Simulation summary

1. GaAs (P6$_3$mc, no. 186), with the lattice vectors of InAs: PW91 (remark: doubtful) shear modulus (Hill average) 25.90 GPa, Young's modulus (Hill average) 51.43 GPa, elastic constant C11 52.32 GPa, elastic constant C12 1.34 GPa, elastic constant C13 -3.68 GPa, elastic constant C33 59.56 GPa; vs measured: unstrained GaAs (F-43m): shear modulus 46.6 GPa, Young's modulus 119 GPa (single crystal)
2. In$_3$Ga$_2$AlP$_6$ (P3m1, no. 156): PET-MAD-S 1.6 (machine-learned potential) lowest optical phonon at the zone centre (negative if imaginary) 38.65 cm⁻¹
3. La$_3$Ta$_2$N$_3$O$_4$ (I$\bar{4}$m2, no. 119), ε_[110] = -0.75%, uniaxial: r2SCAN theoretical band gap 0.0 eV
4. W$_5$Mo$_2$ (C2/m, no. 12), -2.4% equibiaxial strain in (010), other strain components zero: PBE density of states within about 0.2 eV of the Fermi level 0.507 states/eV per atom, energy relative to the unstrained cell 41.77 meV/atom, mean in-plane stress, positive in tension -18.18 GPa
5. La$_2$PtIn$_5$Ga$_5$ (I$\bar{4}$m2, no. 119): PBE density 7.295 g/cm³, mean distance to the nearest neighbour 2.809 Å, lattice constant a 4.663 Å, lattice constant c 29.22 Å, mean distance from the Pt site to its 8 nearest neighbours 2.671 Å
6. alpha-Si3N4 (P31c), +1% biaxial strain in the (0001) plane: PBEsol theoretical band gap 4.3 eV; vs measured: unstrained Si3N4 (P31c): optical gap 5.6 eV (powder, diffuse reflectance edge)
7. ordered GaSe$_{0.75}$S$_{0.25}$ (P3m1, no. 156): r²SCAN+D3(BJ) bulk modulus 32 GPa
8. PtTe2 (P-3m1): MS2 volume 24 Å³/atom; vs measured: volume 24.43 Å³/atom (diffraction)
9. rutile ZnF2 (P42/mnm), at 2.5 GPa: PET-OMAD-S (machine-learned potential) volume 11 Å³/atom; vs measured: ZnF2 (P42/mnm) at ambient pressure: volume 11.56 Å³/atom (diffraction)
10. rutile TiO$_2$, biaxial ε$_∥$ = -0.5%, (001) plane: AM05 energy relative to the unstrained cell 0.704 meV/atom, mean in-plane stress, positive in tension -1.816 GPa
11. Pd$_3$AgCuIn (P$\bar{6}$m2, no. 187), at a pressure of 2.5 GPa: vdW-DF volume 17 Å³/atom
12. SnAsSe$_3$, freestanding sheet, in-plane uniaxial ε = +1.2%, ⊥ shortest lattice translation: r2SCAN ionization energy 5.3 eV
13. AlPO4 (I-4), -1.2% uniaxial strain along [110]: GLLB-SC hole mass (harmonic mean over directions) 5.484 m_e
14. MoAl2B2 (Imm2), on the lattice of CrAl2B2: PBEsol theoretical band gap 0.0 eV
15. ordered GeS$_{0.75}$Se$_{0.25}$ (Cmmm, no. 65): PET-OMat-S (machine-learned potential) volume 21 Å³/atom
16. ZrPtS$_4$ (P2/m, no. 10), biaxial ε$_∥$ = -2%, (100) plane: rev-vdW-DF2 theoretical smallest direct gap 0.787 eV
17. PbSi$_3$C$_2$Ge$_2$ (P3m1, no. 156): rev-vdW-DF2 density 5.759 g/cm³, mean distance to the nearest neighbour 2.164 Å, lattice constant a 3.192 Å, lattice constant c 15.06 Å, mean distance from the Pb site to its first shell of neighbours 2.452 Å
18. BiFeO$_3$ (P4mm, no. 99), biaxial ε$_∥$ = -0.8%, (001) plane: rev-vdW-DF2 volume 13 Å³/atom; vs measured: unstrained BiFeO3 (R3c): volume 12.46 Å³/atom (298 K, diffraction)
19. NiCo$_2$Al$_2$ (P3m1, no. 156): MACE-MPA-0 (machine-learned potential) formation energy -0.2 eV/atom
20. YSc$_2$In$_2$N$_5$ (Imm2, no. 44), biaxial ε$_∥$ = -1%, (001) plane: optB88-vdW mean electron effective mass 0.28 m_e
21. Tl$_2$TeCl$_6$ (Fm$\bar{3}$m, no. 225), ε_[001] = -2%, uniaxial: LDA volume 26 Å³/atom; vs measured: unstrained Tl2TeCl6 (Fm-3m): volume 28.68 Å³/atom (diffraction)
22. Mg3SbBi (P3m1), -1.6% biaxial strain in the (0001) plane: r2SCAN volume 26 Å³/atom
23. Ti$_4$Nb$_2$CN$_5$ (P$\bar{3}$m1, no. 164): MACE-MPA-0 (machine-learned potential) lowest optical phonon at the zone centre (negative if imaginary) 89.14 cm⁻¹
24. 3C-SiC (F$\bar{4}$3m, no. 216): GFN1-xTB (tight binding) energy relative to the Pmma structure -579.6 meV/atom